Simulation summary

At the PBE level, Ba2NbZrO6 in P4/mmm shows a volume of 14.6 Å³ per atom.

According to PET-OMAD-S (machine-learned potential), monoclinic cesium bisulfate (-1.5% biaxial strain in the (100) plane) has a volume of 16.1 Å³ per atom. Experiment gives unstrained CsHSO4 (P21/c) a volume of 16.34 Å³/atom (diffraction).

At the PBEsol level, rhombohedral germanium telluride shows a volume of 26.1 Å³ per atom. In the lab, GeTe (Fm-3m) shows a volume of 27.16 Å³/atom (diffraction).

At the r²SCAN level, Sc2In3AlN6 in Cm shows a theoretical smallest direct gap of 1.752 eV.

According to GFN1-xTB (tight binding), Ga5SbAs4 in R3m (remark: without LO-TO splitting) has a highest zone-center phonon of 243 cm⁻¹.

At the PBE level, LaFeO2S in P4/mmm shows a density of 5.932 g/cm³, a mean distance to the nearest neighbour of 2.223 Å, a lattice constant a of 4.019 Å, a lattice constant c of 4.484 Å and a mean distance from the Fe site to its 4 nearest neighbours of 2.010 Å.

At the PBEsol level, BaAu5 in P6/mmm (+4.5% uniaxial strain along [1-100], other dimensions held) (remark: doubtful: the k-mesh, or the interpolation on it, may be too coarse) shows a density of states within about 0.2 eV of the Fermi level of 0.446 states/eV per atom.

According to PBEsol, ScInN2 in P3m1 (+2.4% biaxial strain in the (0001) plane) has a theoretical smallest direct gap of 1.232 eV.

At the SCAN level, SbAlPAs in P3m1 (remark: doubtful: it includes the strain energy of another functional's geometry) shows a formation energy of -0.13 eV per atom.

According to PBE, CuPd2AuSn2 in P-3m1 (at 2.5 GPa) has a density of states within about 0.2 eV of the Fermi level of 0.277 states/eV per atom.

According to PET-MAD-S 1.6 (machine-learned potential), TiNiSi in F-43m (-2.4% biaxial strain in the (110) plane) has a lowest optical phonon at the zone centre (negative if imaginary) of 320.9 cm⁻¹.

At the MACE-MPA-0 (machine-learned potential) level, ZrGeSi2O8 in R3m shows a formation energy of -2.67 eV per atom.

According to PBEsol, AsTe in P6_3/mmc (started as NiAs type) has a formation energy of 0.17 eV per atom.

At the LDA level, SbGaP2 in P3m1 (at 6 GPa) shows a density of states within about 0.2 eV of the Fermi level of 0.223 states/eV per atom and a mean Fermi velocity of 5.413 10⁵ m/s.

According to vdW-DF-cx, α-Sr2CrO4 has a theoretical band gap of 0.00 eV. Experiment gives Sr2CrO4 (I4/mmm) a band gap of 0.3 eV (film, in-plane optical conductivity).

At the PBE level, W3Co3C in Fd-3m shows a magnetic moment of 0.46 μB per atom.

According to PW91, CaAg3 in I4/mmm (remark: doubtful: it relaxed to a cell whose proportions differ from the given one's by over 8%) has a density of states within about 0.2 eV of the Fermi level of 0.383 states/eV per atom and a mean Fermi velocity of 9.175 10⁵ m/s.

According to MACE-MPA-0 (machine-learned potential), Zn4P2S in P4/mmm has a volume of 18.2 Å³ per atom.

According to PBE, tungsten triselenide in P4/ncc has an electron effective mass of 0.72 electron masses.

According to PET-OMat-S (machine-learned potential), MnAu2 in I4/mmm (+2.4% biaxial strain in the (001) plane, other dimensions held) has an energy relative to the unstrained cell of 13.56 meV/atom and a mean in-plane stress, positive in tension of 5.007 GPa.

At the LDA level, SnGe5Se2Te4 in Cm (+2% uniaxial strain along [001]) (remark: doubtful: the gap is so narrow that the bands may be inverted) shows a hole mass (harmonic mean over directions) of 0.139 m_e.

At the HSE06@PBE level, Hg2Zn6S7Se in P3m1 (+2% biaxial strain in the (11-20) plane) shows a theoretical smallest direct gap of 1.482 eV.

At the optB88-vdW level, V3B4 in Immm (+1.6% biaxial strain in the (001) plane) shows a volume of 8.8 Å³ per atom. In experiments on unstrained V3B4 (Immm), the volume is 8.52 Å³/atom (diffraction).

According to PBEsol, cobalt chromite spinel has a largest spin moment on one atom of 2.829 μB.

According to r²SCAN, Ti6C5 in C2/m (on the lattice of Hf6C5) has a mean distance to the nearest neighbour of 2.128 Å and a mean distance from the Ti site to its 5 nearest neighbours of 2.283 Å.

At the PBE+D4 level, AlN in Fm-3m (-0.8% biaxial strain in the (111) plane) shows a lowest optical phonon at the zone centre (negative if imaginary) of 494.9 cm⁻¹.

According to PBEsol, CaHgH3 in R3c has a lattice constant a of 5.368 Å, a lattice constant c of 16.79 Å, a density of 5.793 g/cm³ and a mean distance to the nearest neighbour of 1.953 Å.

At the PBEsol level, Zn2GeSiN4 in Pc (+1.5% biaxial strain in the (010) plane) shows a lattice constant a of 5.186 Å, a lattice constant b of 5.292 Å, a lattice constant c of 8.243 Å, a density of 5.421 g/cm³, a mean distance to the nearest neighbour of 1.844 Å and a shortest distance from Zn to its first shell of neighbours of 2.036 Å.

At the RPBE level, WOsP4 in Cm shows a theoretical band gap of 0.00 eV.

According to PET-MAD-S 1.6 (machine-learned potential), Ge2STe in Cm (remark: doubtful: it relaxed to a cell whose proportions differ from the given one's by over 8%) has a volume of 24.9 Å³ per atom.

At the rev-vdW-DF2 level, lead selenide in Cmcm (+1.2% uniaxial strain along [100]) shows a volume of 28.8 Å³ per atom. Experiment gives unstrained PbSe (Fm-3m) a volume of 28.67 Å³/atom (298 K, diffraction).

At the r2SCAN+rVV10 level, SnWSe4 in P2/m (at 4 GPa) shows a density of states within about 0.2 eV of the Fermi level of 0.372 states/eV per atom.